Calculated properties

- Pt3ZnO6 (Cmmm), uniaxial [100] strain of +1%: DFT (r2SCAN) volume 11 Å³ per atom
- Ca2ScNbO6 (P4/mmm): hybrid DFT (HSE06) calculated smallest direct gap 2.660 eV
- SnHgSeTe (Pm): PET-OMat-S (machine-learned potential) volume 29 Å³ per atom
- CuZnH3 (Pm-3m): DFT (PBEsol) volume 8 Å³ per atom
- Sn2Ge3Si3 (P3m1): PET-OMAD-S (machine-learned potential) (remark: without LO-TO splitting) top optical phonon 436 cm⁻¹
- HgGaAlO4 (R3m), [11-20]–[0001] shear strain: +1.5%: DFT (PBEsol) (remark: doubtful: the cells may differ in a second way, such as a distortion that only some of them made, so their differences needn't come from the stated change) hole mass (harmonic mean over directions) 6.628 m_e, energy relative to the unstrained cell -0.239 meV/atom, shear stress -0.095 GPa
- fct CoPt: DFT (PBE) volume 14 Å³ per atom [expt.: volume = 13.34 Å³/atom (diffraction)]
- WMoS2Te2, 2D form, biaxial strain ε_∥ = +4.8%: rev-vdW-DF2 calculated smallest direct gap 0.799 eV